Calculated properties

[HSE06@PBE] cubic BaZrO3 (Pm-3m), started as Pm-3m: calculated bandgap energy = 5.06 eV [lab value: band gap 5.0 eV (perovskite, powder, optical spectroscopy)]
[GW (G₀W₀@PBE)] 4H-SiC (P63mc): calculated bandgap energy = 3.06 eV [lab value: band gap 3.2 eV (4H, 298 K)]
[GGA-PBEsol] Al2 Bi3 In2 P1 (Pmm2): calculated bandgap energy = 0.00 eV
[rVV10] Nb1 Re1 Se3 Te1 (P3m1): calculated bandgap energy = 0.00 eV
[GGA-PBEsol] Hf1 Mo2 Si2 Zr1 (Pmc21), ε_biax = +0.8% in the (001) plane: calculated bandgap energy = 0.00 eV
[revPBE] Al2 O6 Sr1 Ti1 (P4/mmm): calculated bandgap energy = 0.42 eV
[HSE] Hg1 Mg1 S2 (P-4m2): calculated bandgap energy = 2.16 eV
[LDA] Ca1 N2 Zn2 (P-3m1): calculated bandgap energy = 0.63 eV [lab value: band gap 1.92 eV (trigonal, isostructural to CaMg2N2, ceramic, 300 K, photoluminescence)]
[LDA] cubic SrTiO3 (Pm-3m), +2% biaxial strain in the (110) plane: calculated bandgap energy = 1.61 eV [lab value: unstrained SrTiO3 (perovskite, Pm-3m): band gap 3.25 eV (indirect)]
[HSE06@PBE] Mg3 S1 Se2 (Cmc21), ε_biax = +0.5% in the (010) plane: calculated bandgap energy = 3.80 eV
[HSE06@PBE] WMo3S5Se3 (Pm), +3% uniaxial strain along [010]: calculated bandgap energy = 1.20 eV
[HSE06@PBE] SiO2 (P6222), +1.5% uniaxial strain along [1-100], other dimensions held: calculated bandgap energy = 7.38 eV [lab value: unstrained SiO2 (phase not stated): band gap 8.8 eV]
[r²SCAN] Mn1 Pt1 (P4/mmm), ε_biax = -0.5% in the (110) plane (remark: not the ground state): calculated bandgap energy = 0.00 eV [lab value: unstrained Mn1 Pt1 (P4/mmm): band gap 0 eV (metallic, no gap)]
[PBE0] Ba1 O6 Sr1 Ti2 (P4/mmm): calculated bandgap energy = 4.02 eV [lab value: Ba0.5Sr0.5TiO3 (alloy, Pm-3m): optical gap 3.96 eV (film)]
[HSE06@PBE] La2O3 (P6/mmm), +2% biaxial strain in the (0001) plane, other dimensions held: calculated bandgap energy = 3.07 eV [lab value: unstrained La2O3 (P-3m1): band gap 5.4 eV]
[GW (G₀W₀@PBE)] anatase TiO2 (I41/amd): calculated bandgap energy = 3.61 eV [lab value: band gap 3.2 eV (anatase, bulk value)]
[PBEsol0] Au7 O4 Tl1 (C2/m): calculated bandgap energy = 2.44 eV
[LDA] O6 Si2 Ti1 (C222), (001) in-plane biaxial strain of +3%, no out-of-plane cell relaxation: calculated bandgap energy = 3.96 eV
[HSE] As1 Br1 Zn2 (R3m), under uniaxial strain of +0.75% in the [11-20] direction (remark: doubtful: the step to a band edge, which was taken from another method's bands, may not hold here): calculated bandgap energy = 0.00 eV
[HSE] Ga4 S1 Se3 (P3m1): calculated bandgap energy = 1.89 eV
[optB88-vdW] Ag2 In1 (P63/mmc), at 2.5 GPa: calculated bandgap energy = 0.00 eV
[GGA-PBE] Al1 Ga1 In1 N3 (P3m1), ε_biax = +0.75% in the (11-20) plane: calculated bandgap energy = 1.18 eV
[GGA-PBE] C1 Hf1 N1 Nb1 (R3m), fixed TiNbCN cell: calculated bandgap energy = 0.00 eV
[GGA-PBEsol] Ge3Si3N8 (R3), +2% biaxial strain in the (10-10) plane, other dimensions held: calculated bandgap energy = 2.51 eV
[HSEsol] Hg2 S1 Se1 (P3m1), under uniaxial strain of +1% in the [0001] direction: calculated bandgap energy = 0.00 eV
[GGA-PBE] MgAgB2 (P-6m2), at 6 GPa: calculated bandgap energy = 0.00 eV
[GGA-PBEsol] 2H delafossite AgCoO2, (0001) in-plane biaxial strain of +2.25%, no out-of-plane cell relaxation: calculated bandgap energy = 0.20 eV
[PW91] CaF2 (P42/mnm), +2.4% biaxial strain in the (001) plane: calculated bandgap energy = 6.75 eV [lab value: unstrained CaF2 (Fm-3m): band gap 12.2 eV]
[LDA] MgLa2S4 (Fd-3m): calculated bandgap energy = 1.26 eV
[r²SCAN] YB6 (Pm-3m), +2.25% biaxial strain in the (111) plane, other dimensions held: calculated bandgap energy = 0.00 eV
[GGA-PBE] K1 Na2 S3 (Amm2), under uniaxial strain of +1.5% in the [100] direction: calculated bandgap energy = 1.12 eV
[GGA-PBEsol] Bi1 Ga4 Sb3 (Cm): calculated bandgap energy = 0.00 eV